Simulation summary

AM05 predicts that AlB2N3 (space group Cmc21) (at 16 gigapascals) has a CBM effective mass of 0.86 mₑ.
LDA (VWN) predicts that In2ClI (space group Amm2) (+3.6% biaxial strain in the (001) plane) has a CBM effective mass of 0.29 mₑ.
DFT-PBE gives 4H-ZnS (biaxial ε∥ = +0.5%, (0001) plane) a CBM effective mass of 0.17 mₑ. As measured, unstrained ZnS (F-43m) has an electron mass of 0.2 m_e (infrared cyclotron resonance in pulsed fields).
RPBE predicts that antifluorite Li2Te (at 0.5 gigapascals) has a CBM effective mass of 0.37 mₑ.